Simulation summary

According to DFT (PBEsol), BiAuEu (P63/mmc, hexagonal) (remark: doubtful: the average over energy may be far from the value at the Fermi level itself, and can even change the other way) has a density of states within about 0.2 eV of the Fermi level of 1.496 states/eV per atom and a spin polarisation near the Fermi level of 92.55 %. According to HSE06 hybrid DFT, VTiO4 (P212121, orthorhombic) has a volume of 10.4 Å³ per atom. According to DFT (PBEsol), MoSrPO2 (P4/mmm, tetragonal) (under 8 GPa) has a calculated band gap of 0.00 eV. At the DFT (PBEsol) level, Co2Ti (C2/m, monoclinic) (remark: doubtful) shows a largest spin moment on one atom of 0.098 μB. According to PBEsol+D3(BJ), S (P3221, trigonal) (under 1 GPa) has a mean electron effective mass of 0.65 electron masses. At the LC-ωPBE level, Ca3BaGe4O12 (Pm, monoclinic) ((100) in-plane biaxial strain of -1.2%) shows a calculated smallest direct gap of 8.762 eV. According to HSE06 hybrid DFT, SnCo (Pm-3m, cubic) (using the CoAl cell parameters) has a calculated band gap of 0.00 eV. Experiment gives unstrained SnCo (P6/mmm) a band gap of 0 eV (metallic, no gap). At the DFT (PBEsol) level, a nanosheet of Sn2SeTe (biaxial strain ε_∥ = -1%) (remark: doubtful) shows a mean electron effective mass of 0.08 electron masses. At the DFT (PBEsol) level, GaRhGd (P-62m, hexagonal) shows a net magnetic moment of 2.36 μB per atom. According to DFT (PBEsol), AlZr3N (Cmcm, orthorhombic) (+3% strain applied along the [001] axis) has a density of states within about 0.2 eV of the Fermi level of 0.626 states/eV per atom, an energy relative to the unstrained cell of 9.451 meV/atom and a uniaxial stress, positive in tension of 5.935 GPa. According to DD-RSH-CAM, ZnRb2Po2 (Ibam, orthorhombic) has a calculated smallest direct gap of 2.323 eV. At the HSE06 hybrid DFT level, Cu5AgNi2 (C2/m, monoclinic) shows a net magnetic moment of 0.19 μB per atom. According to DFT (PBEsol), CdBaPCl (R3m, rhombohedral) (remark: without LO-TO splitting) has a highest zone-center phonon frequency of 253 cm⁻¹. At the DFT (PBEsol) level, HfZrW4 (F-43m) (on the lattice of HfZrCo4) shows a density of states within about 0.2 eV of the Fermi level of 0.365 states/eV per atom. According to optPBE-vdW, In2LiSc (P4/mmm, tetragonal) has a density of states within about 0.2 eV of the Fermi level of 0.435 states/eV per atom and a mean Fermi velocity of 5.925 10⁵ m/s. According to evGW0@r2SCAN, CuInSi2O6 (R3) has a calculated band gap of 2.51 eV.